Computed values

GGA-PBEsol gives SrCa2LaRu (space group #123) a calculated band-gap energy of 0.00 eV. CAM-B3LYP predicts that ordered Ga0.5Al0.5Sb (space group #160) (+2.4% biaxial strain in the (0001) plane) has a calculated band-gap energy of 2.62 eV. HSE predicts that Nb2Ru (space group #123) has a calculated band-gap energy of 0.00 eV. evGW0@r2SCAN predicts that Pb3Ga2O6 (space group #139) has a calculated band-gap energy of 2.16 eV. HSE gives KLiCu2Br4 (space group I222) a calculated band-gap energy of 3.45 eV. PBE0 predicts that zinc silicon nitride (space group #160) (at 5 GPa) has a calculated band-gap energy of 2.94 eV. AM05 predicts that CsRb2At3 (space group #164) (+1% biaxial strain in the (0001) plane) has a calculated band-gap energy of 3.07 eV. GW (G₀W₀@LDA) predicts that fluorite-type strontium dichloride has a calculated band-gap energy of 7.59 eV. Measurements on it find a band gap of 7.5 eV. M05-2X predicts that brookite TiO2 (space group Pbca) (-1.6% uniaxial strain along [001]) has a calculated band-gap energy of 7.36 eV. When unstrained TiO2 (brookite, Pbca) is measured, the band gap is 3.2 eV. HSE gives CaFeCoSi2 (space group #119) a calculated band-gap energy of 0.00 eV. HSE predicts that CaMg2Ag2 (space group #139) (+2% biaxial strain in the (100) plane) has a calculated band-gap energy of 0.00 eV. r²SCAN gives Hf2AlGe2 (space group #12) a calculated band-gap energy of 0.00 eV. GGA-PBEsol gives HgCd3Se3Te (space group #156) a calculated band-gap energy of 0.00 eV. HSE gives Hf2Ti2N3 (space group #44) a calculated band-gap energy of 0.00 eV. PBEsol+DMFT gives ZnNi2V2O8 (space group #64) a calculated band-gap energy of 2.94 eV. SCAN gives Cu4SiGeTe6 (space group #8) a calculated band-gap energy of 0.00 eV. HSE gives Ti3W2 (space group #166) a calculated band-gap energy of 0.00 eV. HSE predicts that SrPd2SnP (space group I4mm) has a calculated band-gap energy of 0.00 eV. HSEsol+SOC predicts that germanium(II) telluride (space group #166) has a calculated band-gap energy of 0.00 eV. Measurements on GeTe (amorphous) find an optical gap of 0.5 eV (300 K, photon energy where absorption coefficient is 100 cm-1, optical absorption). N12 gives SbNbO4 (space group P21/c) a calculated band-gap energy of 2.29 eV. Measurements on SbNbO4 (Pna21) find a band gap of 3.1 eV (powder, diffuse reflectance). revPBE0 gives ordered Mg0.75Hg0.25O (space group #187) a calculated band-gap energy of 1.81 eV. DSH predicts that BaSrAsBr (space group #160) has a calculated band-gap energy of 2.58 eV. GGA-PBEsol predicts that NaHf2N3 (space group #164) (-0.5% biaxial strain in the (0001) plane) has a calculated band-gap energy of 1.94 eV. GGA-PBEsol gives V5Ni (space group #10) a calculated band-gap energy of 0.00 eV. r²SCAN gives Ni3Sn4 (space group #12) (at 10 GPa) a calculated band-gap energy of 0.00 eV. Measurements on Ni3Sn4 (C2/m) at ambient pressure find a band gap of 0 eV (metallic, no gap). AM05 gives Ta3Ga (space group #223) a calculated band-gap energy of 0.00 eV. vdW-DF-C09 predicts that Pd2Zn3 (space group #166) has a calculated band-gap energy of 0.00 eV. HSE12s predicts that Y2CrN (space group R-3m) (-1.5% biaxial strain in the (0001) plane) has a calculated band-gap energy of 0.00 eV. CAM-B3LYP gives ScInW2O8 (space group #164) (at 6 GPa) a calculated band-gap energy of 6.31 eV. r2SCAN+rVV10 gives germanium(II) selenide (space group #31) a calculated band-gap energy of 0.67 eV. When GeSe (Pnma) is measured, the band gap is 1.2 eV (optical). HSE06+D3(BJ) gives ordered Al2Se1.5S1.5 (space group #8) (-1% uniaxial strain along [001]) a calculated band-gap energy of 2.20 eV. PBEsol0+SOC gives Cu2TlAlS3Se (space group #1) a calculated band-gap energy of 1.90 eV.